intermetallic Ta$_2$Co$_3$Al (space group No. 123) by PBEsol -> average volume per atom 12.9 Å3/atom
ordered Mg$_{0.4}$Zn$_{0.6}$S$_{0.8}$Se$_{0.2}$ (space group No. 44) by PBEsol -> average volume per atom 21.1 Å3/atom
intermetallic SnPd$_2$Cu (space group No. 123) by HSE06 -> average volume per atom 15.4 Å3/atom
VZnCd2Pb3 (space group C2/m) by SevenNet-l3i5 (machine-learned potential) (remark: not the ground state) -> average volume per atom 26.4 Å3/atom
intermetallic Rh$_2$MnGa (space group No. 225) by PBEsol -> average volume per atom 13.4 Å3/atom
Si$_5$C$_3$ (space group No. 115) by GFN1-xTB (tight binding) -> average volume per atom 14.3 Å3/atom
ordered KIn$_{0.5}$Ga$_{0.5}$Sb (space group No. 8) by TPSSh -> average volume per atom 34.9 Å3/atom
ScTiZr6 (space group P-6m2) by r²SCAN -> average volume per atom 22.7 Å3/atom
NiTi2Ge2 (space group C2/m) by r²SCAN -> average volume per atom 14.8 Å3/atom
intermetallic ScAuLiAl (space group No. 216) by BEEF-vdW -> average volume per atom 16.8 Å3/atom
C4H12F4O2S2Sn2 (space group P-1) by LDA -> average volume per atom 10.3 Å3/atom [lab value: volume 11.90 Å³/atom (100 K, diffraction)]
Hf$_2$WSe$_3$Te$_3$ (space group No. 156) by LDA -> average volume per atom 24.1 Å3/atom
BaCuSb (barium copper antimonide) (space group No. 194), +1% biaxial strain in the (10-10) plane by CHGNet 0.3.0+D3(BJ) (machine-learned potential) -> average volume per atom 28.2 Å3/atom
intermetallic RhAu (space group No. 141) by MACE-MPA-0 (machine-learned potential) -> average volume per atom 16.0 Å3/atom
Nb2NiAl3 (space group P63/mmc) by r²SCAN -> average volume per atom 14.7 Å3/atom
intermetallic ScCu$_2$Ni$_2$In (space group No. 115) by PET-OMat-S (machine-learned potential) -> average volume per atom 14.2 Å3/atom